crystal & symmetry & case & experimental value & functional & remark & result \\
\hline
half-Heusler TmNiSb & - & - & - & MS0 & - & electronic density of states near the Fermi level (within about 0.4 eV) 1.617 states/eV per atom; DOS spin polarization near EF -87.44 %; maximum spin magnetic moment on a single atom 1.718 μB \\
MnCo3Se4 & P-43m & Cr substituting for Mn, 1 in 4 & - & r2SCAN & doubtful & electronic density of states near the Fermi level (within about 0.4 eV) 0.578 states/eV per atom; DOS spin polarization near EF 12.46 %; total spin magnetic moment of the cell 6.975 μB; maximum spin magnetic moment on a single atom 2.723 μB \\
HfTi2Al4 & I4/mmm & - & - & r2SCAN & - & electronic density of states near the Fermi level (within about 0.4 eV) 0.666 states/eV per atom \\
MgV₂Ga₄ & No. 139 & zirconium on the vanadium site (Zr_V), 1 of 8 replaced & - & PBEsol & doubtful: the cells may be in different spin or electronic states, so their differences needn't come from the stated change & electronic density of states near the Fermi level (within about 0.4 eV) 0.531 states/eV per atom \\
La3PbC & R-3m & In substituting for Pb, 1 in 7 & - & PBEsol & - & electronic density of states near the Fermi level (within about 0.4 eV) 0.572 states/eV per atom \\
Ni8Ge & I4/mmm & neutral Ni vacancy (next to 2 Ge and 10 Ni), 27-atom cell & - & r2SCAN+rVV10 & - & electronic density of states near the Fermi level (within about 0.4 eV) 1.046 states/eV per atom; maximum spin magnetic moment on a single atom 0.626 μB \\
Mg₃Y₃IrZn₂ & No. 157 & neutral zinc antisite on the yttrium site (Zn_Y), supercell of 27 atoms & - & r2SCAN+SOC & - & electronic density of states near the Fermi level (within about 0.4 eV) 0.769 states/eV per atom \\
FeSn2 & I4/mcm & - & ordered moment = 1.6 μB (tetragonal, for Fe, neutron diffraction) & r2SCAN & not the ground state & electronic density of states near the Fermi level (within about 0.4 eV) 0.514 states/eV per atom; DOS spin polarization near EF -19.62 %; maximum spin magnetic moment on a single atom 2.471 μB \\
PbSn₂HgSe₄ & No. 10 & - & - & vdW-DF2 & - & electronic density of states near the Fermi level (within about 0.4 eV) 0.321 states/eV per atom \\
Sr₃PdP₄ & No. 71 & - & - & r2SCAN & - & electronic density of states near the Fermi level (within about 0.4 eV) 0.258 states/eV per atom \\
Mg₄Au₃As & No. 166 & silver on the gold site (Ag_Au) (14-fold site), 1 of 12 replaced & - & HSE06 & - & electronic density of states near the Fermi level (within about 0.4 eV) 0.246 states/eV per atom \\
Ti₅Ru₄Zn & No. 123 & neutral ruthenium vacancy (V_Ru) (site 2 of 2), supercell of 40 atoms & - & PBEsol & - & electronic density of states near the Fermi level (within about 0.4 eV) 0.489 states/eV per atom \\
Ta₁₁Nb & No. 12 & neutral tantalum vacancy (V_Ta) (site 2 of 5), supercell of 36 atoms & - & HSE06 & - & electronic density of states near the Fermi level (within about 0.4 eV) 1.030 states/eV per atom \\
CuNiIrS4 & Imma & Co substituting for Ni, 1 in 4 & - & r2SCAN & - & electronic density of states near the Fermi level (within about 0.4 eV) 0.471 states/eV per atom \\
Pd3Bi2S2 & C2/m & Ni substituting for Pd (site 2 of 3), 1 in 12 & - & HSE06 & - & electronic density of states near the Fermi level (within about 0.4 eV) 0.233 states/eV per atom \\
Sr2Au3Ag & Cm & neutral Sr vacancy (site 2 of 2), 24-atom cell & - & PBEsol & - & electronic density of states near the Fermi level (within about 0.4 eV) 0.303 states/eV per atom \\
VMoO5 & P4/n & - & ordered moment = 0.41 μB (for V, 2 K, neutron powder diffraction) & r2SCAN & - & electronic density of states near the Fermi level (within about 0.4 eV) 0.032 states/eV per atom; DOS spin polarization near EF 55.40 %; maximum spin magnetic moment on a single atom 0.720 μB \\
Fe2GaAl & P4/mmm & neutral Al vacancy, 32-atom cell & - & r2SCAN & - & electronic density of states near the Fermi level (within about 0.4 eV) 0.832 states/eV per atom; DOS spin polarization near EF -49.30 %; maximum spin magnetic moment on a single atom 2.515 μB \\
Mo₂RuAl₅ & No. 123 & neutral aluminum vacancy (V_Al) (next to 8 Al and 4 Mo), supercell of 32 atoms & - & mBEEF & - & electronic density of states near the Fermi level (within about 0.4 eV) 0.650 states/eV per atom \\
Ba₆AgN & No. 148 & neutral nitrogen vacancy (V_N), supercell of 32 atoms & - & HSE06 & - & electronic density of states near the Fermi level (within about 0.4 eV) 0.921 states/eV per atom \\
Ti₈Al₃ & No. 12 & - & - & HSE06 & - & electronic density of states near the Fermi level (within about 0.4 eV) 0.646 states/eV per atom \\
Ca₂Pt₄AuSn₃ & No. 21 & - & - & r2SCAN & - & electronic density of states near the Fermi level (within about 0.4 eV) 0.411 states/eV per atom \\
corundum-type V2O3 & R-3c & Mn substituting for V, 6.25% Mn & - & SOGGA & - & electronic density of states near the Fermi level (within about 0.4 eV) 0.765 states/eV per atom; DOS spin polarization near EF 45.50 %; total spin magnetic moment of the cell 23.1 μB; maximum spin magnetic moment on a single atom 4.000 μB \\
TaW₅Mo₃ & No. 2 & neutral molybdenum vacancy (V_Mo) (site 3 of 4), supercell of 36 atoms & - & HSE06 & - & electronic density of states near the Fermi level (within about 0.4 eV) 0.397 states/eV per atom \\